DFT results

Q: What does DFT (PBEsol) give for L21 ScAg2In?
A: The cell volume per atom is 18.6 Å^3/atom.
In the lab, it shows a volume of 18.97 Å³/atom (diffraction).

Task: estimate the DFT (PBEsol) result for Ba3Hf2SnO9 in P-3m1.
Answer: cell volume per atom 14.3 Å^3/atom

Q: What does PET-OMAD-S (machine-learned potential) give for trigonal In3AlP4 in P3m1?
A: The cell volume per atom is 24.1 Å^3/atom.

Q: What does DFT-LDA give for cubic perovskite caesium lead bromide (under uniaxial strain of -2.4% in the [111] direction)?
A: The cell volume per atom is 38.7 Å^3/atom.
Experimentally, unstrained CsPbBr3 (Pm-3m) has a volume of 40.45 Å³/atom (diffraction).

Q: What does DFT (PBE) give for orthorhombic Li2HgGeO4 in C2221?
A: The cell volume per atom is 13.2 Å^3/atom.

Task: estimate the MACE-MPA-0 (machine-learned potential) result for orthorhombic Hf2RuVO8 in Cmm2.
Answer: cell volume per atom 11.8 Å^3/atom

Q: What does PET-OMat-S (machine-learned potential) give for rhombohedral Ce2SnPbO6 in R3 ((0001)-plane biaxial strain: +3%) (remark: doubtful)?
A: The cell volume per atom is 18.6 Å^3/atom.

Q: What does DFT (PBEsol) give for tetragonal BaCaTi2O6 in P4/mmm?
A: The cell volume per atom is 12.0 Å^3/atom.

Task: estimate the r2SCAN meta-GGA result for tetragonal SnPb4Ge5 in I-4.
Answer: cell volume per atom 31.2 Å^3/atom

Q: What does PET-OMAD-S (machine-learned potential) give for enargite-type copper selenophosphate?
A: The cell volume per atom is 19.9 Å^3/atom.
As measured, it has a volume of 20.39 Å³/atom (diffraction).

Task: estimate the PBE+D3(BJ) result for monoclinic tantalum(IV) telluride in C2/m.
Answer: cell volume per atom 25.2 Å^3/atom
In experiments on TaTe2 (C2/m), the volume is 26.32 Å³/atom (diffraction).

Task: estimate the PET-OMAD-S+D3(BJ) (machine-learned potential) result for Hf3TiS8 in P2/m (-0.75% biaxial strain in the (001) plane).
Answer: cell volume per atom 19.2 Å^3/atom

Q: What does PBE+D3 give for orthorhombic HgMgSeTe in Pmm2?
A: The cell volume per atom is 30.7 Å^3/atom.

Q: What does PET-OMAD-S (machine-learned potential) give for monoclinic Ba3Pb3Nb4S16 in C2/m?
A: The cell volume per atom is 27.0 Å^3/atom.

Task: estimate the SevenNet-l3i5 (machine-learned potential) result for Al2S3 in R-3c (+1% biaxial strain in the (0001) plane).
Answer: cell volume per atom 17.8 Å^3/atom

Q: What does DFT (PBE) give for orthorhombic ErFeB4 in Pbam?
A: The cell volume per atom is 9.3 Å^3/atom.

Task: estimate the non-SCC DFTB (tight binding) result for cubic trisilicon tetranitride ((001)-plane biaxial strain: -1.5%).
Answer: cell volume per atom 9.3 Å^3/atom
When unstrained Si3N4 (P63/m) is measured, the volume is 10.40 Å³/atom (295 K, diffraction).

Task: estimate the optB86b-vdW result for tetragonal titanium digermanide (TiGe2) in I4/mmm.
Answer: cell volume per atom 16.1 Å^3/atom
In the lab, TiGe2 (Fddd) shows a volume of 15.97 Å³/atom (diffraction).

Q: What does DFT (PBE) give for trigonal Hf4CNS2 in P-31m?
A: The cell volume per atom is 14.7 Å^3/atom.

Task: estimate the DFT (PBE) result for novgorodovaite (CaCH2O3Cl) ((001)-plane biaxial strain: +1%).
Answer: cell volume per atom 12.5 Å^3/atom
Experiment gives unstrained CaCH2O3Cl (C2/m) a volume of 11.88 Å³/atom (diffraction).

Q: What does DFT (PBEsol) give for Ba3RhSbO7 in I4mm?
A: The cell volume per atom is 15.0 Å^3/atom.

Q: What does r2SCAN meta-GGA give for FeSi-type osmium monosilicide in P213 ((111)-plane biaxial strain: -2%)?
A: The cell volume per atom is 13.1 Å^3/atom.
When unstrained OsSi (P213) is measured, the volume is 13.22 Å³/atom (diffraction).

Q: What does CHGNet 0.3.0 (machine-learned potential) give for rhombohedral Ge2SiC in R3m (at p = 9 GPa)?
A: The cell volume per atom is 14.3 Å^3/atom.

Task: estimate the MACE-MPA-0 (machine-learned potential) result for hexagonal Mn2IrCoGe2 in P-6m2 ((0001)-plane biaxial strain: -1%).
Answer: cell volume per atom 13.5 Å^3/atom